With r2SCAN meta-GGA, we obtain for GdKS2 [R-3m] a bulk modulus of 46 GPa. Experimentally, PrKO2 (R-3m) has a volume of 17.83 Å³/atom (diffraction). Calculations on PrKO2 [R-3m] with HSE06 hybrid DFT yield a volume of 18.2 Å³ per atom.